First-principles data

V₃Re [Fm-3m] | r²SCAN-L | density of states within about 0.2 eV of the Fermi energy 1.010 states/eV per atom | avg. Fermi velocity vF 4.383 10⁵ m/s
SrGaB₂O₆ [R-3], +1% isotropic strain within the (0001) plane | r²SCAN+D4 | density of states within about 0.2 eV of the Fermi energy 0.750 states/eV per atom | strain energy per atom 1.454 meV per atom | half-trace of the in-plane stress tensor (compression negative) 2.032 GPa
Zr₂CuPdAl₂ [C2/m] | PBEsol | magnetic moment 0.2 Bohr magnetons per atom
Mg₂Cd₄S₃Se₃ [P3m1], +1% isotropic strain within the (0001) plane | HSE06 | calculated bandgap energy 2.1 eV
Cd₄MnSe₂Te₃ [Imm2] | r²SCAN+rVV10 (remark: not the ground state) | E_f -0.6 eV per atom
Nb₂CSe₂ [R-3m] | rev-vdW-DF2 | E_f -0.9 eV per atom
Au₅Sn [C2/m] | r²SCAN | volume 18 Å³ per atom [measured: Au5Sn (R32): volume = 17.88 Å³/atom (diffraction)]
Pb₂Sn₂SSe₃ [Pmm2], ε_[010] = -1.5%, uniaxial | BEEF-vdW | volume 29 Å³ per atom
RaBi₂O₆ [P-31m] | r²SCAN | directional harmonic mean hole mass ⟨1/mh*⟩⁻¹ 1.838 m₀
L12-ordered Pt₃Ni | MACE-MPA-0 (machine-learned potential) | volume 15 Å³ per atom
In2AlGaN3As [Cm] | rMGGAC | density of states within about 0.2 eV of the Fermi energy 0.109 states/eV per atom
Na₂Li₂TiO₄ [C2/m] | MACE-MPA-0 (machine-learned potential) | Hill shear modulus 45.00 GPa | E_VRH 111.2 GPa | isotropic Poisson ratio (VRH) 0.236 | longitudinal wave velocity of the polycrystalline aggregate 6.861 km/s | transverse acoustic velocity vT in polycrystalline form 4.035 km/s | Debye temperature from elastic constants 590.5 K
Na₂ZnGeSe₄ [Pc] | PBEsol | K0 21 GPa
Ta2SiGe [P2/m] | optB88-vdW | density of states within about 0.2 eV of the Fermi energy 0.432 states/eV per atom | avg. Fermi velocity vF 7.386 10⁵ m/s
PdNiAgIn2 [P3m1] | PBEsol | density of states within about 0.2 eV of the Fermi energy 0.533 states/eV per atom | Hill shear modulus 36.16 GPa | E_VRH 98.31 GPa | c11 167.8 GPa | c12 102.6 GPa | c13 74.96 GPa
ZrMoSe₄ [P-6m2] | BEEF-vdW | minimum optical phonon frequency ω_min at the Γ point (imaginary modes negative) 11.18 1/cm
TiAuCl6 [P-1] | r²SCAN+D3(BJ) | density of states within about 0.2 eV of the Fermi energy 0.122 states/eV per atom | electron spin polarization in an energy window around EF 15.31 % | max. atomic spin moment ms 0.394 μB
AuPdAgIn [Pmmm] | PBEsol | minimum optical phonon frequency ω_min at the Γ point (imaginary modes negative) 88.44 1/cm
Zn₄HfSn₃O₁₂ [P-1] | MACE-MPA-0 (machine-learned potential) | volume 11 Å³ per atom
K₄ZnSb₂ [R-3m] | r²SCAN | minimum optical phonon frequency ω_min at the Γ point (imaginary modes negative) 25.85 1/cm | one-third of the trace of the high-frequency dielectric tensor 4.681 | direction-averaged n(0) 2.163
PbGe5Si2 [Pmm2] | PBEsol | density of states within about 0.4 eV of the Fermi energy 0.075 states/eV per atom
ordered CdSe₀.₂₅Te₀.₇₅ [R-3m] | PBEsol | volume 26 Å³ per atom
TaAu₂Cu [P4/mmm] | PBEsol | K0 191 GPa
TiMo5AlAg [Pmm2] | HSE03 | density of states within about 0.2 eV of the Fermi energy 0.712 states/eV per atom
MgScGa2 [P4/mmm] | HSE06 | density of states within about 0.2 eV of the Fermi energy 0.228 states/eV per atom | Hill shear modulus 59.45 GPa | E_VRH 140.0 GPa | c11 140.2 GPa | c12 25.32 GPa | c13 42.54 GPa
Y₂Ni₂Te [P-6m2] | r²SCAN | unit-cell edge length a 4.024 Å | lattice constant c 7.923 Å | calculated density 6.318 g/cm^3 | mean NN distance 2.740 Å | shortest Te–X distance (X in the first shell) 3.171 Å | first-shell Te bond distance (max.) 3.171 Å
MnFe₂Co₃ [P4/mmm], +2.4% isotropic strain within the (110) plane | MEAM (force field) | strain energy per atom 14.56 meV per atom | half-trace of the in-plane stress tensor (compression negative) 7.983 GPa
Sr2LaTaO6 [R-3] | B3LYP | c33 191.1 GPa | c44 45.87 GPa | isotropic Poisson ratio (VRH) 0.311 | longitudinal wave velocity of the polycrystalline aggregate 5.569 km/s | transverse acoustic velocity vT in polycrystalline form 2.914 km/s | Debye temperature from elastic constants 388.3 K
Nb₂PdC [R-3m] | SevenNet-0 (machine-learned potential) | c44 57.13 GPa | isotropic Poisson ratio (VRH) 0.384 | longitudinal wave velocity of the polycrystalline aggregate 5.614 km/s | transverse acoustic velocity vT in polycrystalline form 2.436 km/s | Debye temperature from elastic constants 333.9 K
BiSbSiO₅ [Cm] | PBEsol | volume 14 Å³ per atom
Pr₂Ti₂O₅S₂ [I4/mmm] | HISS | max. atomic spin moment ms 1.926 μB
LaYAuZn [F-43m] | r²SCAN | density of states within about 0.2 eV of the Fermi energy 0.654 states/eV per atom | avg. Fermi velocity vF 4.896 10⁵ m/s | intraband plasma frequency ωp (isotropic average) 4.414 eV | orientation-averaged ρλ product 14.68 10⁻¹⁶ Ω m²